1. hexagonal CsScS₂ in P6₃/mmc, no. 194, uniaxial strain ε = -4.5% along [11̄00]: DFT-HSE06 calculated band gap 2.3 eV
2. monoclinic ordered Mg₀.₂₅Cd₀.₇₅Te in C2/m, no. 12: OFR2 calculated band gap 0.0 eV
3. tetragonal Cu₂Bi₂O₂SSe in P4mm, no. 99, uniaxial strain ε = +1.2% along [001]: HSE06+D3(BJ) calculated band gap 1.4 eV [expt.: unstrained BiCuOS0.5Se0.5 (alloy, P4/nmm): band gap = 0.89 eV (infrared diffuse reflectance)]
4. trigonal ordered Cd₀.₇₅Zn₀.₂₅S in P3m1, no. 156: DFT-HSE06 calculated band gap 2.3 eV
5. trigonal Ga₄In₂PSb₅ in P3m1, no. 156: AM05 calculated band gap 0.0 eV
6. triclinic NaS in P1̄, no. 2: r2SCAN0 calculated band gap 3.7 eV
7. tetragonal Ir₄Pd in I4/m, no. 87: DFT-HSE06 calculated band gap 0.0 eV
8. cubic CaF₂ in Fm3̄m, no. 225: DFT-HSE06 calculated band gap 9.4 eV [expt.: band gap = 12.0 eV]
9. trigonal RbNaPdC₂ in P3m1, no. 156: vdW-DF-cx calculated band gap 1.3 eV
10. Ta2AlC in R3m: vdW-DF3-opt2 calculated band gap 0.0 eV [expt.: Ta2AlC (211 MAX phase, P63/mmc): band gap = 0 eV (a metal, no gap)]
11. rhombohedral KLaSSe in R3m, no. 160: DFT-HSE06 calculated band gap 3.2 eV
12. tetragonal La₂Pd₂PSbO₂ in P4mm, no. 99: DFT-HSE06 calculated band gap 0.0 eV
13. rhombohedral CdB₂PbO₆ in R3̄, no. 148, biaxial ε∥ = +2.4%, (101̄0) plane: DFT (LDA) calculated band gap 1.1 eV
14. monoclinic Al₄AsSbBi₂ in P2/m, no. 10, 1 GPa: DFT-HSE06 calculated band gap 0.0 eV
15. orthorhombic Cs₂SrI₃Cl in Immm, no. 71: DD-RSH-CAM calculated band gap 6.6 eV
16. Pd3TeS3Se2 in P3m1: vdW-DF2 calculated band gap 0.0 eV